Calculated properties

At the r2SCAN meta-GGA level, MgO (P63/mmc) shows a V/N of 9.4 Å3/atom. Experiment gives MgO (Fm-3m) a volume of 9.35 Å³/atom (300 K, diffraction).
At the r2SCAN meta-GGA level, Mg2Pt4Ge (P4/mmm) shows a V/N of 16.0 Å3/atom.
At the r2SCAN meta-GGA level, Mn4Po3Se (I-42m) shows a V/N of 31.8 Å3/atom.
At the r2SCAN meta-GGA level, Na2SiTe3 (P42/mcm) shows a V/N of 37.6 Å3/atom.
According to DFT-LDA, Pt2SbTe3 (P-3m1) has a V/N of 23.5 Å3/atom.
At the r2SCAN+rVV10 level, CsScTeSe (C2/c) shows a V/N of 39.3 Å3/atom.
At the r2SCAN meta-GGA level, MnCr7N16 (P-6m2) shows a V/N of 7.8 Å3/atom.
At the r2SCAN+rVV10 level, CsK3MgBr6 (R-3c) shows a V/N of 33.8 Å3/atom.
At the r2SCAN meta-GGA level, ThWCoSi2 (Cccm) shows a V/N of 17.2 Å3/atom.
According to r2SCAN meta-GGA, GaSi3C3N (P6_3mc) has a V/N of 10.5 Å3/atom.
At the r2SCAN+rVV10 level, NaMo2(PO4)3 (R-3c) shows a V/N of 13.2 Å3/atom. Experimentally, NaMo2(PO4)3 (R-3c) has a volume of 13.14 Å³/atom (diffraction).
According to HSE06 hybrid DFT, Ba2CdSeO6 (Fm-3m) has a V/N of 13.6 Å3/atom.
According to r2SCAN meta-GGA, Pd2PtSe (Cmcm) has a V/N of 17.1 Å3/atom.
According to r2SCAN meta-GGA, HfZrC (P3m1) has a V/N of 17.0 Å3/atom.
According to r2SCAN+rVV10, NaLiPbPt2Ir4B7N7Te12 (P3) has a V/N of 19.8 Å3/atom.
At the r2SCAN meta-GGA level, ZrV2N3 (Immm) shows a V/N of 10.2 Å3/atom.
According to DFT (PBEsol), Hf2Nb2C3As (P6_3/mmc) has a V/N of 13.1 Å3/atom.
At the r2SCAN meta-GGA level, Gd16Cu15BO48 (C2/m) shows a V/N of 10.9 Å3/atom.
At the r2SCAN+rVV10 level, LiHgGaGeP4 (I-4) shows a V/N of 23.6 Å3/atom.
According to r2SCAN+rVV10, Cs3CuWS5 (Pnma) has a V/N of 33.4 Å3/atom.
At the r2SCAN meta-GGA level, La24OTe45I (Cm) shows a V/N of 32.9 Å3/atom.
According to r2SCAN meta-GGA, Pt4In3Ga (P21/m) has a V/N of 19.3 Å3/atom.
At the HSE06 hybrid DFT level, CsNb3O8 (Pmmn) shows a V/N of 16.8 Å3/atom.
According to r2SCAN meta-GGA, GdGe39PSe32S7 (P1) has a V/N of 24.9 Å3/atom.